Computed values

SrZrO3 [Cmcm] was studied in PBE0@PBE, where its calculated minimum direct band gap equals 6.198 eV.

GaTaO4 [Cmc2_1] was studied in DFT-PBE, where its electron effective mass equals 0.67 mₑ.

Within PET-OMat-S (machine-learned potential), ordered In0.75Ga0.25P0.25As0.75 [Pmm2] (uniaxial strain ε = +1.5% along [100]) is found to have a volume per atom of 27.6 Å3/atom.

Within HSE06@PBE, BaPt2S3 [P41212] (-0.8% biaxial strain in the (001) plane) is found to have a calculated minimum direct band gap of 2.334 eV.

ordered Cd0.5Hg0.5S0.5Te0.5 [P4/mmm] was studied in DFT-PBE (remark: doubtful), where its average band velocity magnitude at EF equals 7.250 10⁵ m/s.

Within DFT-PBEsol, gamma-TiCu [P4/nmm] (uniaxial strain ε = -3% along [001]) is found to have a DOS near EF (about ±0.2 eV) of 0.595 states/eV per atom and an average band velocity magnitude at EF of 3.624 10⁵ m/s.

ordered Ge0.9Si0.1 [I-4m2] (shear strain of +2.25% between the [001] and [110] directions) was studied in DFT-PBE, where its calculated energy gap equals 0.00 eV.

Li2MnF5 [C2/c] (uniaxial strain ε = +1% along [010]) was studied in CHGNet 0.3.0 (machine-learned potential) (remark: not the ground state), where its total energy per atom referenced to zero strain equals 0.208 meV/atom and its uniaxial stress (tension positive) equals 0.572 GPa.

Within DFT-PBE, Ga6PNAs3Sb [Cm] ((010) in-plane biaxial strain of -1%) is found to have a DOS near EF (about ±0.4 eV) of 0.086 states/eV per atom, a total energy per atom referenced to zero strain of 1.885 meV/atom and an average in-plane stress (tensile positive) of -1.440 GPa.

Sr3ZnO4 [Pm-3m] was studied in DFT-r2SCAN (remark: doubtful: it includes the strain energy of another functional's geometry), where its heat of formation equals -2.40 eV atom⁻¹.

CrCo10Cu4Sn5 [R-3m] was studied in DFT-PBE, where its maximum local spin moment equals 2.280 μB.

ordered Hf0.5Zr0.5O2 [R-3m] was studied in MACE-MPA-0+D3(BJ) (machine-learned potential), where its heat of formation equals -3.64 eV atom⁻¹.

Within DFT-PBE, alpha-Fe is found to have a volume per atom of 11.5 Å3/atom. Experiment gives it a volume of 11.64 Å³/atom (10 K, diffraction).

Within r²SCAN+D3(BJ), CdCl2 [R-3m] is found to have a volume per atom of 24.7 Å3/atom. Experiment gives it a volume of 24.94 Å³/atom (diffraction).

Within PBE+U, Cs2V2OF10 [P2/c] is found to have a volume per atom of 20.2 Å3/atom.

Within PBE+D3(BJ), NbWS3Te [P3m1] ((0001)-plane biaxial strain: +1.6%, cell clamped out of plane) is found to have a DOS near EF (about ±0.2 eV) of 0.477 states/eV per atom, a total energy per atom referenced to zero strain of 6.857 meV/atom and an average in-plane stress (tensile positive) of 3.583 GPa.

CdSc2SnO6 [P-3m1] was studied in DFT-HSE06, where its calculated minimum direct band gap equals 1.473 eV.

Within HSE06@PBE, a sheet of BiCl3 (-2.4% biaxial strain in its plane) is found to have a calculated minimum direct band gap of 4.489 eV.

Within PW91, NbP [P6_3/mmc] (initially NiAs-type) is found to have a volume per atom of 16.1 Å3/atom.

Ni3Cu3InBi [Pm] (+1% biaxial strain in the (001) plane) was studied in DFT-PBE, where its calculated energy gap equals 0.00 eV.

Within MACE-MPA-0 (machine-learned potential), hexagonal close-packed Rb is found to have a Hill shear modulus of 0.80 GPa, an aggregate Young's modulus Y (VRH) of 2.22 GPa, an elastic stiffness constant C11 of 4.17 GPa, an elastic stiffness constant C12 of 2.79 GPa, an elastic stiffness constant C13 of 2.72 GPa and an elastic stiffness constant C33 of 5.79 GPa. In experiments on Rb (bcc, Im-3m), the shear modulus is 0.91 GPa (298 K, annealed) and the Young's modulus is 2.35 GPa (298 K).

SrAgSF [P4/nmm] (-3.6% uniaxial strain along [001], other dimensions held) was studied in DFT-PBEsol (remark: without LO-TO splitting), where its highest-frequency Γ mode without LO–TO splitting equals 321 1/cm.

Within DFT-PBEsol, AgCrSe2 [R3m] (spin polarization neglected) is found to have an energy relative to the FM-initialized state of 715.9 meV per Cr atom.

Within DFT-PBE, CuPt-ordered GaAlAs2 [R3m] is found to have a Hill shear modulus of 40.22 GPa, an aggregate Young's modulus Y (VRH) of 99.85 GPa, a Poisson's ratio νH in the Hill approximation of 0.241, a hardness (Vickers, empirical estimate) of 6.073 GPa and a polycrystalline longitudinal sound velocity of 5.220 km s⁻¹.

Within DFT-PBE, ZrZn2Ga [P4/mmm] is found to have a volume per atom of 16.9 Å3/atom.

Within PET-OMAD-S (machine-learned potential), Ga2NAs [P-4m2] (+2.25% shear strain between [100] and [001]) (remark: without LO-TO splitting) is found to have a highest-frequency Γ mode without LO–TO splitting of 471 1/cm.

Within WC, HfTi2NiSi4 [Pm] (under an applied pressure of 20 GPa) is found to have an electronic DOS g(EF) of 0.436 states/eV per atom.

Within DFT-PBE, CdZnTe2 [P3m1] (+0.5% biaxial strain in the (0001) plane) is found to have a volume per atom of 32.8 Å3/atom.

bcc Ta was studied in DFT-PBEsol, where its DOS near EF (about ±0.2 eV) equals 1.304 states/eV per atom, its average band velocity magnitude at EF equals 6.139 10⁵ m/s, its Hill shear modulus equals 66.89 GPa, its aggregate Young's modulus Y (VRH) equals 181.3 GPa, its elastic stiffness constant C11 equals 284.2 GPa and its elastic stiffness constant C12 equals 171.5 GPa. In the lab, Ta (Im-3m) shows a shear modulus of 68.6 GPa (bcc), a Young's modulus of 186 GPa (bulk), a C11 of 261 GPa (bcc) and a C12 of 154.5 GPa (bcc, 298 K).

Ca3PI3 [Pm-3m] was studied in DFT (LDA), where its directional harmonic mean hole mass ⟨1/mh*⟩⁻¹ equals 0.354 mₑ.

NiTa5Sb9 [P4/n] was studied in DFT-PBE, where its net spin moment equals 0.00 μB per atom.

Within DFT-PBEsol, CrTi3ZrN5 [I4mm] ((001)-plane biaxial strain: -2.4%, cell clamped out of plane) is found to have a mean nearest-neighbor separation of 2.047 angstrom, a minimum first-shell distance around Ti of 1.988 angstrom and a maximum distance from Ti to its first-shell neighbors of 2.246 angstrom.